- Nb9PdAs7 (space group P-6, hexagonal): r²SCAN volume 16.9 Å^3/atom; vs lab value: volume 16.84 Å³/atom (295 K, diffraction)
- CaLaPd2P2 (space group P-3m1, trigonal): r²SCAN volume 20.4 Å^3/atom
- RbBe2InF8 (space group C2/m): r²SCAN volume 15.1 Å^3/atom
- MgPd14Sb (space group P4/mmm): r²SCAN volume 15.2 Å^3/atom
- Cd3AsI2Cl (space group Pm, monoclinic): r2SCAN+rVV10 volume 32.8 Å^3/atom
- YNbPt2Sn2 (space group Pmn21, orthorhombic): r²SCAN volume 22.0 Å^3/atom
- TiIrPtGa (space group I-4m2, tetragonal): r²SCAN volume 14.6 Å^3/atom
- Hf2As (space group Pnnm, orthorhombic): r²SCAN volume 19.5 Å^3/atom
- CsLiMnCl6 (space group P312, trigonal): r2SCAN+U+rVV10 volume 29.0 Å^3/atom
- InCl5 (space group P2/m, monoclinic): r2SCAN+rVV10 volume 27.4 Å^3/atom
- Ti6Fe5Ir (space group Cmmm): r²SCAN volume 13.4 Å^3/atom
- PCl5 (space group P4/n): r2SCAN+rVV10 volume 25.7 Å^3/atom
- Ce3BiO4Cl4 (space group Pmm2): r2SCAN+U volume 19.1 Å^3/atom
- Tl3PaF7 (space group Cm, monoclinic): r²SCAN volume 20.5 Å^3/atom
- Li3Nb4VO12 (space group P1, triclinic): r2SCAN+U volume 10.7 Å^3/atom
- Sn6TeSe2S3 (space group C2/m): r2SCAN+rVV10 volume 26.8 Å^3/atom
- Na4SrF6 (space group R-3c, rhombohedral): r²SCAN volume 17.7 Å^3/atom
- NiSn (space group Pbam, orthorhombic): r²SCAN volume 16.4 Å^3/atom; vs lab value: volume 16.26 Å³/atom (diffraction)
- NiSeO2 (space group C2, monoclinic): r2SCAN+U+rVV10 volume 14.7 Å^3/atom
- CaSbSe2F (space group P4/nmm): r2SCAN+rVV10 volume 22.4 Å^3/atom
- Li3Pu2TiS6 (space group C2/m, monoclinic): r²SCAN volume 20.0 Å^3/atom
- Ba2PuO2(AsO4)2 (space group C2/m, monoclinic): r²SCAN volume 16.7 Å^3/atom
- La8Ge5P (space group I-4, tetragonal): r²SCAN volume 29.0 Å^3/atom
- ScTiCu4ZnGa (space group P4/mmm, tetragonal): r²SCAN volume 13.7 Å^3/atom
- Gd2NiRhB2N2 (space group P-4m2, tetragonal): r²SCAN volume 12.2 Å^3/atom
- NbMnAu2 (space group P4/mmm, tetragonal): r²SCAN volume 16.8 Å^3/atom
- VNiPt4 (space group C2/m, monoclinic): r²SCAN volume 14.2 Å^3/atom
- ordered Hf0.5Ti0.5Ir (space group P4/mmm, tetragonal): r²SCAN volume 16.1 Å^3/atom
- HoRuB4 (space group Pbam): r²SCAN volume 10.0 Å^3/atom
- C5H5N5 (space group P21/c): r2SCAN+rVV10 volume 9.3 Å^3/atom; vs lab value: volume 10.32 Å³/atom (153 K, diffraction)
- MgZrIrAl (space group F-43m, cubic): r²SCAN volume 16.6 Å^3/atom
- Y2AuIn (space group Fm-3m, cubic): r²SCAN volume 25.0 Å^3/atom